Simulation summary

[MACE-MPA-0 (machine-learned potential)] Ru4Ir (#8), -1.5% uniaxial strain along [010]: ΔE vs. the undeformed cell = 6.252 meV/atom, longitudinal stress in uniaxial tension (+) or compression (−) = -9.713 GPa
[r2SCAN] CO2 (#225): DOS within ~0.2 eV of E_F = 0.638 states/eV per atom, Fermi-surface average of v_F = 4.080 10⁵ m/s, relative energy E_rel (reference: P41212 structure) = 3408 meV/atom
[PBEsol] Co4FePt3 (#139), +3% biaxial strain in the (001) plane, other dimensions held: mean nearest-neighbour (NN) spacing = 2.632 Å, minimum first-shell distance around Fe = 2.632 Å, maximum distance from Fe to its first-shell neighbors = 2.703 Å
[PBE] CdS (#186), -0.5% biaxial strain in the (10-10) plane: harmonic mean of the directional hole effective masses = 0.310 mₑ, ΔE vs. the undeformed cell = 0.456 meV/atom, average in-plane normal stress (+ tensile, − compressive) = -0.388 GPa [observed: unstrained CdS (wurtzite, P63mc): hole mass = 0.8 m_e]
[PBE] LaIrSi3 (I4mm): ρ × λ parallel to the c axis = 18.81 10⁻¹⁶ Ω m²
[rev-vdW-DF2] Al3B5N8 (#44): electron effective mass = 0.81 mₑ
[r2SCAN] vacancy-ordered double perovskite Cs2PdBr6 (#225): electron effective mass = 0.61 mₑ
[PBEsol] ScIn4GaN6 (#12), -1.6% biaxial strain in the (001) plane: calculated direct band gap = 0.654 eV
[PBE] Fe3CoPt4Ni4 (#25): DOS within ~0.4 eV of E_F = 0.928 states/eV per atom, DOS spin polarization near E_F = -52.76 %, maximum spin magnetic moment on a single atom = 3.078 μB
[PBE+D3] RbCaInP2 (P-4m2): E_f = -0.6 eV/atom
[r2SCAN] PtP2 (#15): calculated direct band gap = 0.486 eV
[r²SCAN+rVV10] Al7Ge2Si7 (#156): DOS within ~0.4 eV of E_F = 0.293 states/eV per atom
[SevenNet-l3i5 (machine-learned potential)] chalcopyrite CuAlTe2, -2.4% uniaxial strain along [110]: ΔE vs. the undeformed cell = 3.079 meV/atom, longitudinal stress in uniaxial tension (+) or compression (−) = -1.476 GPa
[PBEsol] Te2P2O9 (#9), +1% uniaxial strain along [100] (remark: doubtful): electron effective mass = 2.57 mₑ
[PBEsol] TaZrC2 (P4/mmm): DOS within ~0.2 eV of E_F = 0.285 states/eV per atom, Fermi-surface average of v_F = 7.519 10⁵ m/s
[PBEsol] Fe2AsI, 2D sheet: DOS within ~0.2 eV of E_F = 0.608 states/eV per atom, DOS spin polarization near E_F = -8.87 %, maximum spin magnetic moment on a single atom = 2.520 μB
[PBE] BiOI, sheet, +3% uniaxial strain along a shortest lattice vector, other dimensions held: calculated electronic band gap = 1.5 eV
[PET-OMat-S (machine-learned potential)] Ag6STeCl2 (#5): V/N = 25 A^3/atom
[r2SCAN] rock-salt TaC: compression modulus = 340 GPa [observed: bulk modulus = 344 GPa (room-temperature experiment of Brown et al. 1966)]
[GW (G0W0 from PBE)] CaHgGeSe3 (#174): calculated electronic band gap = 1.5 eV
[r²SCAN+SOC] HfTi5N6 (#162) (remark: doubtful: it includes the strain energy of another functional's geometry): E_f = -1.7 eV/atom
[HSE06] NiClI, 2D sheet: magnetization M = 0.7 Bohr magnetons per atom
[PBEsol] Li6CdIn5 (P3m1), -0.8% biaxial strain in the (0001) plane: V/N = 19 A^3/atom
[r2SCAN] PbSnO2, 2D sheet, -0.75% uniaxial strain along a shortest lattice vector: ΔE vs. the undeformed cell = 0.020 meV/atom, uniaxial stress (tension positive) = -0.012 N/m